DFT results

(11-20)-oriented InGa2P3 surface (P3m1), slab thickness = 5.9 Å; HSE06@PBE; ionization potential 5.76 eV
TiTaRu2 (P4/mmm), neutral tantalum monovacancy (VTa), 32-site supercell; PBE; mean outward shift of the defect site's first shell of neighbours -0.014 Å; largest shift of a host atom 0.104 Å
GeSi3O8 (Cmmm), neutral antisite germanium on the silicon sublattice (GeSi) (site 1 of 2), 24-site supercell; PBE0@PBE; calculated widest gap near the Fermi level 6.569 eV; calculated gap between filled and empty levels 6.569 eV
3R-copper indium oxide; HSEsol; calculated band gap 1.52 eV
TiMoSe2Te2 (P3m1), neutral antisite selenium on the molybdenum sublattice (SeMo), 24-site supercell; rev-vdW-DF2; density of states within about 0.4 eV of the Fermi level 0.623 states/eV per atom
NbVO5 (Cm), (010) surface, 5.6 Å film; r2SCAN; electron affinity 4.82 eV
L10 FeNi; revPBE; density of states within about 0.4 eV of the Fermi level 0.748 states/eV per atom; spin polarisation near the Fermi level -51.48 %; largest spin moment on one atom 2.733 μB [lab value: Fe0.5Ni0.5 (alloy, Fm-3m): ordered moment 2.6 μB (for Fe, neutron diffraction and magnetometry)]
AgCuIn4 (I422), lithium dopant on a copper site (LiCu), 1/4 substitution; PBE; density of states within about 0.4 eV of the Fermi level 0.365 states/eV per atom
SnOS (P213); PBEsol; lattice constant a 5.728 Å
chromium(II,III) fluoride (C2/c), neutral copper interstitial (Cu_i), 28-site supercell; r2SCAN+rVV10; calculated widest gap near the Fermi level 0.777 eV; calculated gap between filled and empty levels 0.022 eV
H2CrO2 (Cmc21), sheet, 2 layers; vdW-DF-cx (remark: not the ground state); magnetic moment 0.80 μB/atom
A-type scandium oxide; r2SCAN; volume 11.1 Å³/atom [lab value: Sc2O3 (Ia-3): volume 11.96 Å³/atom (diffraction)]
AlIn2GaAsP3 (Cm); MS2 (remark: doubtful: it includes the strain energy of another functional's geometry); formation energy -0.38 eV/atom
LaBi, (001) film, about 10 Å thick, with Ga for the outermost La; LDA (VWN); density of states within about 0.2 eV of the Fermi level 1.073 states/eV per atom
niobium disulfide, neutral antisite sulfur on the niobium sublattice (SNb) in a sheet, 36-site supercell; r2SCAN; work function 6.13 eV
Mg5Zn2Se7 (Immm); r2SCAN; formation energy -1.18 eV/atom